cubic GdCu4In (F-43m, cubic)
functional: DFT (r2SCAN)
largest atomic magnetic moment: 7.06 μ_B
μ0M: 0.00 T
abs((N_↑ − N_↓)/(N_↑ + N_↓)) at EF: 0.00 %
energy gain of the FM state over the most stable alternative spin configuration: -7 meV per magnetic atom
lab value: ordered moment = 6.9 μB (for Gd, 2 K, hot-neutron powder diffraction)

monoclinic Sr4SeS3 (C2/m, monoclinic)
functional: DFT (r2SCAN)
lattice contribution to the thermal conductivity along a at 300 K (Boltzmann transport, r2SCAN functional): 6.60 W m⁻¹ K⁻¹
κL along b at 300 K (r2SCAN, phonon BTE): 7.14 W m⁻¹ K⁻¹
lattice thermal conductivity κL in the c direction at 300 K from the phonon BTE with the r2SCAN functional: 5.84 W m⁻¹ K⁻¹
κ-weighted median phonon MFP (r2SCAN, BTE, 300 K): 45.5 nm
directionally averaged lattice thermal conductivity κl at 300 K for a monoisotopic composition (Peierls–Boltzmann equation, r2SCAN): 6.59 W m⁻¹ K⁻¹
four-phonon scattering rate of heat-carrying phonons normalized to their total rate at 300 K (Boltzmann equation, r2SCAN functional): 7.2 %

Sn4SbTe3 (R-3m)
functional: optB86b-vdW
ΔHf: -0.21 eV per atom

orthorhombic BaY2NiO5 (Immm, orthorhombic)
functional: r2SCAN+U
bulk modulus K: 144 GPa